Task: estimate the RPA@r²SCAN result for CsCl-type ScSb.
Answer: formation enthalpy -0.66 eV/atom
Measurements on ScSb (Fm-3m) find a formation enthalpy of -224 kJ/mol (298 K, direct synthesis calorimetry).

Q: What does PBEsol+SOC give for Fe1 H6 Tl1 (#148) (remark: not the ground state)?
A: The largest local magnetic moment (spin contribution) is 1.892 μ_B and the largest absolute orbital contribution to an atom's magnetic moment is 0.111 μ_B.

Task: estimate the DFT (LDA) result for Al8 Fe4 Hf1 (#139) (at 7.5 GPa).
Answer: total magnetic moment per atom 0.30 Bohr magnetons per atom

Task: estimate the DFT (r2SCAN) result for Ba1 Ni3 O8 Ru1 (#166).
Answer: largest local magnetic moment (spin contribution) 1.935 μ_B

Task: estimate the r²SCAN+rVV10 result for Al1 In1 Ir2 Zr2 (#187).
Answer: average DOS within approximately ±0.2 eV of the Fermi level 0.606 states/eV per atom

Task: estimate the SevenNet-l3i5 (machine-learned potential) result for Zr6FeZn5 (Immm).
Answer: V/N 18.3 Å³/atom

Q: What does DFT (r2SCAN) give for MgY2Ag (I-4m2)?
A: The V/N is 25.8 Å³/atom.

Q: What does r²SCAN+D3(BJ) give for C₆H₂F₄O₂ (#14) (+2% biaxial strain in the (010) plane)?
A: The maximum first-shell bond length around fluorine is 1.340 Å and the strain component in the direction normal to (010) is -2.569 %.

Q: What does DFT (r2SCAN) give for Bi2 Hg1 Sn1 (#131)?
A: The ρ is 10.61 g/cc, the average nearest-neighbor distance ⟨dNN⟩ is 3.347 Å, the length of lattice vector a is 7.311 Å and the unit-cell edge length c is 8.636 Å.

Q: What does DFT (PBEsol) give for Cl6 Hg1 K1 Tl1 (#149)?
A: The bulk modulus is 15 GPa.

Q: What does r²SCAN-L give for As1 Rh3 Zn2 (#164)?
A: The computed band gap is 0.00 eV.

Q: What does hybrid DFT (HSE06) give for Li3SbS3 (R-3) (+1% biaxial strain in the (0001) plane)?
A: The computed band gap is 2.78 eV.

Task: estimate the DFT (PBEsol) result for Mn2CoGe (P4/mmm) (+3% biaxial strain in the (001) plane, other dimensions held).
Answer: average DOS within approximately ±0.2 eV of the Fermi level 0.892 states/eV per atom, average band velocity magnitude at EF 2.040 10⁵ m/s, spin polarization around the Fermi energy -20.67 %, largest local magnetic moment (spin contribution) 2.334 μ_B, μ_orb of the most magnetic element 0.022 μ_B and strain energy per atom 26.39 meV per atom

Q: What does HISS+SOC give for Ta4Ga3Al (Pmm2) (+1.5% uniaxial strain along [001])?
A: The average DOS within approximately ±0.2 eV of the Fermi level is 0.156 states/eV per atom, the strain energy per atom is 2.744 meV per atom and the stress along the uniaxial loading direction (positive for tension) is 3.359 GPa.

Q: What does SCAN give for Al4 As1 Ga1 N4 (#119)?
A: The V/N is 12.4 Å³/atom.

Task: estimate the MACE-MPA-0 (machine-learned potential) result for FeCoNi2 (Pmm2) (+2.25% shear strain between [001] and [100]).
Answer: strain energy per atom 2.312 meV per atom and shear stress component 2.937 GPa

Task: estimate the hybrid DFT (HSE06) result for O2 Si1 (#19) (+1% biaxial strain in the (001) plane, other dimensions held).
Answer: computed min. direct gap 7.364 eV
Measurements on unstrained O2 Si1 (P42/mnm) find an optical gap of 8.75 eV (single crystal, 290 K, optical absorption threshold).

Q: What does DFT (r2SCAN) give for C5 Mo1 Si3 W1 (#160)?
A: The average DOS within approximately ±0.2 eV of the Fermi level is 0.307 states/eV per atom.

Q: What does DFT (r2SCAN) give for Ru1 Ta3 (#123) (+0.75% biaxial strain in the (001) plane)?
A: The average DOS within approximately ±0.2 eV of the Fermi level is 0.378 states/eV per atom, the average band velocity magnitude at EF is 6.166 10⁵ m/s, the strain energy per atom is 2.231 meV per atom and the average in-plane stress (σxx + σyy)/2 (tensile > 0) is 2.998 GPa.

Task: estimate the DFT (r2SCAN) result for Bi1 Cu1 P1 Rb5 (#160).
Answer: hole eff. mass (directional harmonic avg.) 1.262 m0

Task: estimate the DFT (r2SCAN) result for PdNi2CoIn2 (Cmmm) (on the lattice of PdNi2AgIn2).
Answer: total magnetic moment per atom 0.51 Bohr magnetons per atom

Task: estimate the hybrid DFT (HSE06) result for Ag1 Nb1 O4 Zn1 (#82) (+1.5% biaxial strain in the (001) plane).
Answer: strain component in the direction normal to (001) -2.071 %

Q: What does DFT (PBEsol) give for CsGdTe2 (P63/mmc)?
A: The formation enthalpy is -1.40 eV/atom.

Task: estimate the hybrid DFT (HSE06) result for MgSe (R3m).
Answer: computed band gap 3.65 eV
Measurements on MgSe (zinc blende, F-43m) find a band gap of 4.05 eV (300 K).